## Y2OsPt3Si4 (P-4m2), +2.4% biaxial strain in the (001) plane, other dimensions held
r²SCAN results
density of states within about 0.2 eV of the Fermi level: 0.289 states/eV per atom
energy relative to the unstrained cell: 23.11 meV/atom
mean in-plane stress, positive in tension: 8.626 GPa

## LaNiSb (P63/mmc), +3.6% biaxial strain in the (10-10) plane
PET-OMat-S (machine-learned potential) results
energy relative to the unstrained cell: 18.79 meV/atom
mean in-plane stress, positive in tension: 3.287 GPa

## VPt2SSe5 (Cm)
rev-vdW-DF2 results
lattice constant a: 12.77 Å
lattice constant b: 3.644 Å
lattice constant c: 8.121 Å
density: 7.804 g/cm³
mean distance to the nearest neighbour: 2.446 Å
β of the conventional cell: 102.1 °

## Ag7Al (Pmmm)
GFN1-xTB (tight binding) results
remark: doubtful: it relaxed to a cell whose proportions differ from the given one's by over 8%; without LO-TO splitting
top optical phonon: 182 cm-1

## LiAlC4N4 (P-43m)
PET-OMAD-S+D3(BJ) (machine-learned potential) results
bulk modulus: 32 GPa

## ordered Zr0.5Ti2.5S4 (Cmmm), +3% uniaxial strain along [001]
MACE-MPA-0 (machine-learned potential) results
energy relative to the unstrained cell: 4.269 meV/atom
uniaxial stress, positive in tension: 2.690 GPa

## ordered Zn0.5Hg0.5S (P21/m), on the lattice of CdHgS2
LDA results
calculated smallest direct gap: 0.776 eV

## Pt6AgAu (P4/mmm), -1.5% biaxial strain in the (001) plane
TPSS results
density of states within about 0.2 eV of the Fermi level: 0.941 states/eV per atom

## SbPbF7 (P-1)
r2SCAN+rVV10 results
energy of formation: -2.6 eV/atom

## Ba3Mg2Cu2Bi4 (P-3m1)
HSE06 results
mean electron mass: 0.04 m_e

## gallium monophosphide (Pa-3)
GGA-PBEsol results
remark: doubtful: the gap is so narrow that the bands may be inverted
hole mass (harmonic mean over directions): 0.086 m_e
measured: GaP (F-43m): hole mass = 0.5 m_e (mean value)

## ordered HgS0.5Se0.5 (R3m), R3m order with 38% unlike pairs
r²SCAN results
density: 7.623 g/cm³
mean distance to the nearest neighbour: 2.602 Å
lattice constant a: 4.286 Å
lattice constant c: 84.16 Å

## Se (C2/c)
LC-ωPBE results
calculated smallest direct gap: 5.937 eV
measured: Se (P3221): smallest direct gap = 1.95 eV (at an unstated temperature)

## NpCuSe2 (P21/c)
GGA-PBEsol results
volume: 20 Å³/atom
measured: volume = 21.90 Å³/atom (100 K, diffraction)

## ordered TiS0.5Se1.5 (P-1)
rev-vdW-DF2 results
volume: 22 Å³/atom

## Ta4Mo2C3 (P3m1), on the lattice of Ta4Cr2C3
GGA-PBEsol results
elastic constant C44: 171.6 GPa
Poisson's ratio (Hill average): 0.287
longitudinal speed of sound in a polycrystal: 6.538 km/s
transverse speed of sound in a polycrystal: 3.574 km/s
elastic Debye temperature: 514.1 K